DFT results

HfNb<sub>2</sub>O<sub>9</sub>Pb<sub>3</sub> (space group Cmmm, #65), +1% equibiaxial strain in (100) | DFT (LDA) | electronic density of states near the Fermi level (within about 0.4 eV) 0.309 states/eV per atom | E(ε) − E(0) 1.719 meV per atom | mean in-plane stress σ<sub>∥</sub> (positive = tensile) 2.315 GPa
AlCu<sub>2</sub>Ru (space group R-3m, #166) | DFT (PBE) | density 8.176 g/cc | mean nearest-neighbour (NN) spacing 2.511 Å | lattice parameter along the a axis 4.196 Å | lattice parameter c 20.39 Å | average Ru-site bond length (14 nearest neighbors) 2.743 Å
AlCoCu (space group F-43m, #216), +0.5% equibiaxial strain in (111) | DFT (PBEsol) | magnetization M 0.20 Bohr magnetons per atom
KO<sub>3</sub>PdY (space group Imm2, #44) | DFT (PBE) | calculated min. direct gap 0.908 eV
CdGa<sub>2</sub>S<sub>4</sub> (cadmium thiogallate) (space group Fd-3m, #227) | DFT (PBEsol) | direction-averaged hole mass m<sub>h</sub> (harmonic mean) 0.675 m₀ | Voigt–Reuss–Hill shear modulus 26.89 GPa | VRH-averaged elastic modulus E 72.74 GPa | C11 96.54 GPa | C12 74.90 GPa; vs observed: CdGa2S4 (I-4): hole mass 0.59 m_e (single crystal, 10 K, analysis of measured exciton spectra)
MgZnO2 (space group Pmn21), -3% uniaxial strain along [010] | revPBE+D3 | volume per atom 12.3 A^3/atom
TiV (space group Pm-3m) | DFT (LDA) (remark: doubtful: it includes the strain energy of another functional's geometry) | E<sub>form</sub> 0.15 eV per atom
Al<sub>4</sub>Ir<sub>3</sub> (space group C2/m, #12) | PBE+rVV10L (remark: doubtful: it includes the strain energy of another functional's geometry) | E<sub>form</sub> -0.45 eV per atom
MoSTe, ultrathin sheet, uniaxial strain of +1% parallel to the shortest primitive vector | HSE06@PBE | calculated band gap 1.47 eV
CdZnSSe (space group P3m1), -0.75% biaxial strain in the (0001) plane | DFT (PBEsol) | calculated min. direct gap 0.709 eV; vs observed: Cd0.5Zn0.5S0.5Se0.5 (wurtzite, P63mc): band gap 2.43 eV (film, 300 K, optical transmission)
NiSeTe (space group P3m1, #156) | PET-OMat-S (machine-learned potential) | volume per atom 20.4 A^3/atom
O<sub>6</sub>RuSr<sub>2</sub>Ti (space group P4/mmm, #123), +1.2% equibiaxial strain in (100) | DFT (PBEsol) (remark: doubtful) | volume per atom 12.0 A^3/atom
Sc<sub>2</sub>Se<sub>2</sub>SnTe<sub>2</sub>, ultrathin sheet | DFT (LDA) (remark: doubtful) | electron affinity 5.30 eV
Li2IrGa (space group F-43m) | PET-OMAD-S (machine-learned potential) | volume per atom 12.9 A^3/atom; vs observed: Li2IrGa (Fm-3m): volume 13.77 Å³/atom (diffraction)
GeLi<sub>2</sub>S<sub>6</sub>W (space group R3, #146) | PET-OMat-S (machine-learned potential) (remark: without LO-TO splitting) | highest-frequency Γ mode without LO–TO splitting 423 cm^-1
MgMnSc<sub>2</sub> (space group Pmm2, #25), pressure: 8 GPa | DFT (PBE) | magnetization M 0.42 Bohr magnetons per atom